At the DFT-r2SCAN level, zircon-type HfSiO4 shows a lattice thermal conductivity κa at room temperature from r2SCAN BTE calculations of 19.37 W/(m·K), a lattice thermal conductivity along the b axis at room temperature (BTE, r2SCAN) of 19.37 W/(m·K), a r2SCAN BTE lattice thermal conductivity along c at room temperature of 22.23 W/(m·K), a phonon MFP at 50% of cumulative κL at room temperature from the Boltzmann transport equation with r2SCAN of 88.6 nm, a r2SCAN-BTE orientationally averaged lattice thermal conductivity at room temperature in the isotopically pure limit of 20.46 W/(m·K) and a four-phonon scattering rate of heat-carrying phonons normalized to their total rate at room temperature (Boltzmann equation, r2SCAN functional) of 3.1 %. Measurements on it find a thermal conductivity of 13.3 W/(m K) (polycrystal, 97.6% dense, 303 K, laser flash and hot disk).
At the r²SCAN+rVV10 level, Cd3Te2S (P3m1, No. 156) shows a lattice thermal conductivity κa at room temperature from r2SCAN BTE calculations of 3.24 W/(m·K), a lattice thermal conductivity along the b axis at room temperature (BTE, r2SCAN) of 3.24 W/(m·K), a r2SCAN BTE lattice thermal conductivity along c at room temperature of 2.85 W/(m·K), a phonon MFP at 50% of cumulative κL at room temperature from the Boltzmann transport equation with r2SCAN of 73.7 nm, a r2SCAN-BTE orientationally averaged lattice thermal conductivity at room temperature in the isotopically pure limit of 3.14 W/(m·K) and a four-phonon scattering rate of heat-carrying phonons normalized to their total rate at room temperature (Boltzmann equation, r2SCAN functional) of 31.9 %.
According to DFT-r2SCAN, defect chalcopyrite HgAl2S4 has a lattice thermal conductivity κa at room temperature from r2SCAN BTE calculations of 2.62 W/(m·K), a lattice thermal conductivity along the b axis at room temperature (BTE, r2SCAN) of 2.62 W/(m·K), a r2SCAN BTE lattice thermal conductivity along c at room temperature of 2.61 W/(m·K), a phonon MFP at 50% of cumulative κL at room temperature from the Boltzmann transport equation with r2SCAN of 53.3 nm, a r2SCAN-BTE orientationally averaged lattice thermal conductivity at room temperature in the isotopically pure limit of 2.63 W/(m·K) and a four-phonon scattering rate of heat-carrying phonons normalized to their total rate at room temperature (Boltzmann equation, r2SCAN functional) of 20.0 %.
At the DFT-r2SCAN level, Zn2GeTe4 (I-42m, No. 121) shows a lattice thermal conductivity κa at room temperature from r2SCAN BTE calculations of 3.92 W/(m·K), a lattice thermal conductivity along the b axis at room temperature (BTE, r2SCAN) of 3.92 W/(m·K), a r2SCAN BTE lattice thermal conductivity along c at room temperature of 5.61 W/(m·K), a phonon MFP at 50% of cumulative κL at room temperature from the Boltzmann transport equation with r2SCAN of 90.0 nm, a r2SCAN-BTE orientationally averaged lattice thermal conductivity at room temperature in the isotopically pure limit of 4.58 W/(m·K) and a four-phonon scattering rate of heat-carrying phonons normalized to their total rate at room temperature (Boltzmann equation, r2SCAN functional) of 9.4 %.
According to DFT-r2SCAN, B2AsP (I-42d, No. 122) has a lattice thermal conductivity κa at room temperature from r2SCAN BTE calculations of 262.88 W/(m·K), a lattice thermal conductivity along the b axis at room temperature (BTE, r2SCAN) of 262.88 W/(m·K), a r2SCAN BTE lattice thermal conductivity along c at room temperature of 263.23 W/(m·K), a phonon MFP at 50% of cumulative κL at room temperature from the Boltzmann transport equation with r2SCAN of 740.5 nm, a r2SCAN-BTE orientationally averaged lattice thermal conductivity at room temperature in the isotopically pure limit of 274.25 W/(m·K) and a four-phonon scattering rate of heat-carrying phonons normalized to their total rate at room temperature (Boltzmann equation, r2SCAN functional) of 3.5 %.
According to DFT-r2SCAN, KWSbO6 (Ima2) has a lattice thermal conductivity κa at room temperature from r2SCAN BTE calculations of 2.67 W/(m·K), a lattice thermal conductivity along the b axis at room temperature (BTE, r2SCAN) of 2.37 W/(m·K), a r2SCAN BTE lattice thermal conductivity along c at room temperature of 1.81 W/(m·K), a phonon MFP at 50% of cumulative κL at room temperature from the Boltzmann transport equation with r2SCAN of 10.0 nm, a r2SCAN-BTE orientationally averaged lattice thermal conductivity at room temperature in the isotopically pure limit of 2.29 W/(m·K) and a four-phonon scattering rate of heat-carrying phonons normalized to their total rate at room temperature (Boltzmann equation, r2SCAN functional) of 15.5 %.
According to DFT-r2SCAN, Zr3RhO (Cmcm, No. 63) (remark: without scattering by electrons; metallic, and in good metals electrons carry most of the heat; the lattice part leaves out scattering by electrons, so may be too high) has a lattice thermal conductivity κa at room temperature from r2SCAN BTE calculations of 4.97 W/(m·K), a lattice thermal conductivity along the b axis at room temperature (BTE, r2SCAN) of 3.36 W/(m·K), a r2SCAN BTE lattice thermal conductivity along c at room temperature of 4.57 W/(m·K), a r2SCAN-BTE orientationally averaged lattice thermal conductivity at room temperature in the isotopically pure limit of 4.37 W/(m·K) and a lattice thermal conductivity along the most conductive direction at room temperature (BTE, r2SCAN) of 4.97 W/(m·K).
At the DFT-r2SCAN level, ordered Ga0.5Al0.5N (P3m1, No. 156) shows a lattice thermal conductivity κa at room temperature from r2SCAN BTE calculations of 213.18 W/(m·K), a lattice thermal conductivity along the b axis at room temperature (BTE, r2SCAN) of 213.18 W/(m·K), a r2SCAN BTE lattice thermal conductivity along c at room temperature of 132.65 W/(m·K), a phonon MFP at 50% of cumulative κL at room temperature from the Boltzmann transport equation with r2SCAN of 527.8 nm, a r2SCAN-BTE orientationally averaged lattice thermal conductivity at room temperature in the isotopically pure limit of 199.78 W/(m·K) and a four-phonon scattering rate of heat-carrying phonons normalized to their total rate at room temperature (Boltzmann equation, r2SCAN functional) of 3.0 %.
According to DFT-r2SCAN, CaGa2P2 (P63/mmc, No. 194) has a lattice thermal conductivity κa at room temperature from r2SCAN BTE calculations of 10.76 W/(m·K), a lattice thermal conductivity along the b axis at room temperature (BTE, r2SCAN) of 10.76 W/(m·K), a r2SCAN BTE lattice thermal conductivity along c at room temperature of 7.80 W/(m·K), a phonon MFP at 50% of cumulative κL at room temperature from the Boltzmann transport equation with r2SCAN of 47.3 nm, a r2SCAN-BTE orientationally averaged lattice thermal conductivity at room temperature in the isotopically pure limit of 10.02 W/(m·K) and a four-phonon scattering rate of heat-carrying phonons normalized to their total rate at room temperature (Boltzmann equation, r2SCAN functional) of 4.8 %.
At the DFT-r2SCAN level, chalcopyrite LiGaTe2 shows a lattice thermal conductivity κa at room temperature from r2SCAN BTE calculations of 5.75 W/(m·K), a lattice thermal conductivity along the b axis at room temperature (BTE, r2SCAN) of 5.75 W/(m·K), a r2SCAN BTE lattice thermal conductivity along c at room temperature of 8.11 W/(m·K), a phonon MFP at 50% of cumulative κL at room temperature from the Boltzmann transport equation with r2SCAN of 130.3 nm, a r2SCAN-BTE orientationally averaged lattice thermal conductivity at room temperature in the isotopically pure limit of 6.75 W/(m·K) and a four-phonon scattering rate of heat-carrying phonons normalized to their total rate at room temperature (Boltzmann equation, r2SCAN functional) of 19.0 %.
At the DFT-r2SCAN level, Ti4Al2CO (P-3m1, No. 164) (remark: without scattering by electrons; metallic, and in good metals electrons carry most of the heat; the lattice part leaves out scattering by electrons, so may be too high) shows a lattice thermal conductivity κa at room temperature from r2SCAN BTE calculations of 28.42 W/(m·K), a lattice thermal conductivity along the b axis at room temperature (BTE, r2SCAN) of 28.42 W/(m·K), a r2SCAN BTE lattice thermal conductivity along c at room temperature of 12.29 W/(m·K), a r2SCAN-BTE orientationally averaged lattice thermal conductivity at room temperature in the isotopically pure limit of 24.70 W/(m·K) and a lattice thermal conductivity along the most conductive direction at room temperature (BTE, r2SCAN) of 28.42 W/(m·K).
At the DFT-r2SCAN level, GaAl7N8 (Cm) shows a lattice thermal conductivity κa at room temperature from r2SCAN BTE calculations of 124.96 W/(m·K), a lattice thermal conductivity along the b axis at room temperature (BTE, r2SCAN) of 147.10 W/(m·K), a r2SCAN BTE lattice thermal conductivity along c at room temperature of 137.63 W/(m·K), a phonon MFP at 50% of cumulative κL at room temperature from the Boltzmann transport equation with r2SCAN of 654.6 nm, a r2SCAN-BTE orientationally averaged lattice thermal conductivity at room temperature in the isotopically pure limit of 142.90 W/(m·K) and a four-phonon scattering rate of heat-carrying phonons normalized to their total rate at room temperature (Boltzmann equation, r2SCAN functional) of 2.0 %.